Computed values

According to revPBE, the bismuth lead tantalum oxide BiPb2TaO6 [Fm-3m, cubic] has an electron effective mass of 0.35 m_e.
According to LDA, Ti6FeTeS [P-6] has a density of electronic states g(E) within roughly 0.2 eV on either side of the Fermi level of 1.048 states/eV per atom.
According to PBE, the hafnium zirconium nitride Hf5Zr2N7 [C2/m, monoclinic] ((010)-plane biaxial strain: +1%) has a density of electronic states g(E) within roughly 0.4 eV on either side of the Fermi level of 0.312 states/eV per atom, an elastic strain energy of 3.530 meV atom⁻¹ and an avg. in-plane stress (+ = tension) of 4.949 GPa.
According to r²SCAN, In2Al2PAs3 [R3m, rhombohedral] ((11-20)-plane biaxial strain: -2.4%) has an ε⊥ (normal to the (11-20) plane) of 2.623 %.
At the r²SCAN+rVV10 level, aragonite-type PbCO3 ((001)-plane biaxial strain: +1%) shows a mean atomic volume of 13 Å3/atom. Measurements on unstrained PbCO3 (Pnma) find a volume of 13.54 Å³/atom (diffraction).
At the LDA level, the tantalum fluoride TaF5 [I4/m, tetragonal] shows a C33 of 353.4 GPa, a C44 of 21.99 GPa and a νH of 0.226.
According to PBEsol, Y6ScAlN8 [P2/m] (+1.5% uniaxial strain along [100]) has a maximum distance from Sc to its first-shell neighbors of 2.361 Å and a mean transverse strain ε_trans of -0.333 %.
According to LDA, the yttrium gallium nitride YGaN2 [P-4m2, tetragonal] has an electron effective mass of 0.24 m_e.